RhIrMo2 (P4/mmm), ε_biax = +1.6% in the (001) plane; r²SCAN; lattice constant a: 3.939 Å; lattice constant c: 3.843 Å; density: 13.56 g/cm³; mean distance to the nearest neighbour: 2.751 Å; shortest distance from Mo to its first shell of neighbours: 2.751 Å; longest distance from Mo to its first shell of neighbours: 2.785 Å
PtSr2Se (R-3m); HSE; computed smallest direct gap: 1.892 eV
TaNaLi2S4 (P-42m), ε_biax = +3% in the (001) plane; r²SCAN; volume: 33.6 Å³/atom
cubic BAs, under uniaxial strain of -3% in the [001] direction; HSE (remark: without LO-TO splitting); highest zone-center phonon frequency: 729 cm-1; vs lab value: unstrained BAs (zinc blende, F-43m): highest zone-centre phonon = 698 cm⁻¹ (single crystal, 294 K, Raman spectroscopy)